Computed values

r²SCAN predicts that In$_{6}$AlAs$_{6}$P (space group R3m) (-3% equibiaxial strain in (0001), other strain components zero) has a calculated energy gap of 0.6 eV.
DD-r²SCANH gives Cs2LiRhF6 (space group P-3m1) (+2% uniaxial strain along [11-20]) a calculated energy gap of 7.8 eV.
HSE06+D3(BJ) predicts that H$_{5}$AsCl$_{2}$ (space group Imm2) has a calculated energy gap of 6.1 eV.
HSE gives TaNbPd$_{4}$ (space group Cmmm) ((001)-plane biaxial strain: -2%) a calculated energy gap of 0.0 eV.
TPSSh gives AuIn3As2S2 (space group P-4m2) (remark: doubtful: the run may have ended in a false, metastable or unconverged electronic or spin state) a calculated energy gap of 0.3 eV.
OFR2 gives HfTi$_{5}$C$_{4}$ (space group P3m1) (external pressure of 8 GPa) a calculated energy gap of 0.0 eV.
DD-r²SCANH gives C$_{17}$H$_{13}$F$_{3}$O$_{5}$S (space group P-1) (external pressure of 2 GPa) a calculated energy gap of 3.2 eV.
MVS gives LaPdIn$_{2}$Si (space group I4mm) ([001], [100] shear strain component = +3.6%) a calculated energy gap of 0.0 eV.
r²SCAN predicts that Co$_{2}$B$_{3}$ (space group P6$_{3}$/mmc) has a calculated energy gap of 0.0 eV.
HSE predicts that Mn$_{2}$IrO$_{4}$ (space group Imma) (46% unlike-species pairs, Imma ordering) (remark: not the ground state) has a calculated energy gap of 2.2 eV.
optPBE-vdW predicts that Ru$_{4}$IrCu$_{3}$Al$_{8}$ (space group Amm2) has a calculated energy gap of 0.0 eV.
GGA-PBEsol predicts that In$_{4}$Hf$_{2}$PbO$_{12}$ (space group P1) has a calculated energy gap of 1.4 eV.
evGW0@PBEsol gives Ge$_{2}$SiN$_{4}$ (space group I-42d) (-2% axial strain in the [001] direction) a calculated energy gap of 4.5 eV.
TASK predicts that SrCuF$_{4}$ (space group I4/mcm) has a calculated energy gap of 2.2 eV.
HSE predicts that BeMn$_{3}$Te$_{4}$ (space group P-4m2) (+0.75% axial strain in the [110] direction) has a calculated energy gap of 2.5 eV.
evGW0@r²SCAN gives MgCd2Cl6 (space group C2/m) (on the lattice of MgZn2Cl6) a calculated energy gap of 6.5 eV.
HISS predicts that CTe2 (space group P42/mnm) (at 2 GPa) has a calculated energy gap of 0.8 eV.
HSE predicts that Pb$_{4}$Sn$_{3}$Te$_{7}$ (space group R3m) has a calculated energy gap of 0.7 eV.
HSE gives Sr$_{2}$ZnO$_{2}$Cl$_{2}$ (space group C2/m) a calculated energy gap of 5.3 eV. As measured, Sr2ZnO2Cl2 (I4/mmm) has a band gap of 3.66 eV (powder, 295 K, diffuse reflectance).
GGA-PBEsol predicts that MgTiN$_{2}$ (space group I4$_{1}$/amd) has a calculated energy gap of 0.0 eV.
LDA predicts that C$_{10}$H$_{12}$P$_{2}$O$_{4}$ (space group P-1) has a calculated energy gap of 3.7 eV.
HSE gives Rb$_{2}$AgCrI$_{6}$ (space group P-3m1) (ferromagnetic) a calculated energy gap of 1.6 eV.
GW (G0W0 from HSE06) gives KTlO (space group C2/m) (-2.4% axial strain in the [010] direction) a calculated energy gap of 2.4 eV.
M05 predicts that SrRuFeO$_{6}$ (space group P-31c) ((0001)-plane biaxial strain: -4.5%) (remark: doubtful) has a calculated energy gap of 2.6 eV.